Crystal; Space group; System; Theory; Remark; Result; expt.
BiMnO3; R3; -; PBE; "not the ground state; doubtful: the cells may differ in a second way, such as a distortion that only some of them made, so their differences needn't come from the stated change"; largest local spin magnetic moment μ_spin 4.184 Bohr magnetons; BiMnO3 (monoclinic perovskite, C2): ordered moment 3.2 μB (for Mn, 20 K, neutron powder diffraction)
MnI2 (manganous iodide); C2/m; -0.8% [010] uniaxial strain; PBE; -; largest local spin magnetic moment μ_spin 4.220 Bohr magnetons; unstrained MnI2 (hexagonal, P-3m1): ordered moment 4.6 μB (for Mn, neutron diffraction)
Sr3Ru2MnO9; P63mc; -; r²SCAN; -; largest local spin magnetic moment μ_spin 3.990 Bohr magnetons; -
CrTaO4 (chromium(III) tantalate); Cmmm; -; r²SCAN; -; largest local spin magnetic moment μ_spin 2.833 Bohr magnetons; -
EuAl2Si2; P-3m1; lattice parameters set to CaAl2Si2 values; PBEsol; -; largest local spin magnetic moment μ_spin 6.495 Bohr magnetons; -
CuMn2BiSe4; Cm; -; PBEsol; -; largest local spin magnetic moment μ_spin 3.972 Bohr magnetons; -
Na5Mn2Ni5O12; C2; -; r²SCAN; -; largest local spin magnetic moment μ_spin 3.020 Bohr magnetons; -
Cu2Fe2Nb2O9; P-3c1; -; r²SCAN; -; largest local spin magnetic moment μ_spin 3.990 Bohr magnetons; -
MgCoO2; Pmn21; (010) in-plane biaxial strain of -1%; PBEsol; -; "largest local spin magnetic moment μ_spin 2.351 Bohr magnetons; E_strain 1.150 meV/atom; average in-plane stress (tensile positive) -1.487 GPa"; -
Ag2CdMnCl6; R3; -; TPSS; -; largest local spin magnetic moment μ_spin 4.370 Bohr magnetons; -
RbScMnF6; Imma; -; r²SCAN; -; largest local spin magnetic moment μ_spin 4.620 Bohr magnetons; -
Ta11Nb2Cr6Fe7; R-3m; -; PBE; -; largest local spin magnetic moment μ_spin 1.630 Bohr magnetons; -
CrN (chromium(III) nitride); I4/mmm; -; PBE; -; largest local spin magnetic moment μ_spin 1.933 Bohr magnetons; CrN (phase not stated): ordered moment 2.4 μB (for Cr, 77 K)
In2MnSnTe4; I-42m; -; PBEsol; -; largest local spin magnetic moment μ_spin 4.039 Bohr magnetons; -
TiBiSc2O6; R32; -; r²SCAN; -; largest local spin magnetic moment μ_spin 0.422 Bohr magnetons; -
molysite (iron trichloride); -; +3% [11-20] uniaxial strain; LDA; not the ground state; "largest local spin magnetic moment μ_spin 3.867 Bohr magnetons; E_strain 2.452 meV/atom; σ_uniaxial (tensile > 0) 1.278 GPa"; unstrained FeCl3 (R-3): ordered moment 4.3 μB (for Fe, 4.2 K, neutron diffraction)
V8NiAg2Cu; P4/mmm; -; PBE; -; largest local spin magnetic moment μ_spin 0.000 Bohr magnetons; -
YbMn2SbBi; P3m1; -; PBEsol; 4f moments left out; largest local spin magnetic moment μ_spin 3.732 Bohr magnetons; YbMn2SbBi (alloy, P-3m1): ordered moment 3.5 μB (for Mn, 2 K, neutron diffraction)
TaCrN2; P3m1; -; PBE; doubtful; largest local spin magnetic moment μ_spin 1.645 Bohr magnetons; -
MoTa2VO8; Cm; (001) in-plane biaxial strain of +0.5%; HSEsol; -; largest local spin magnetic moment μ_spin 1.700 Bohr magnetons; -
KMnCu2F7; C2/m; -; r²SCAN; -; largest local spin magnetic moment μ_spin 4.320 Bohr magnetons; -
EuIn2Si2; P4mm; +2.4% [001] uniaxial strain; PBEsol; -; "largest local spin magnetic moment μ_spin 6.577 Bohr magnetons; E_strain 2.233 meV/atom; σ_uniaxial (tensile > 0) 1.258 GPa"; -
Ca2HfVO6; P4/mmm; -; PBEsol; doubtful; largest local spin magnetic moment μ_spin 0.501 Bohr magnetons; -
Fe2IrPd; P4/mmm; +0.8% biaxial strain in the (001) plane; revPBE; -; largest local spin magnetic moment μ_spin 2.962 Bohr magnetons; -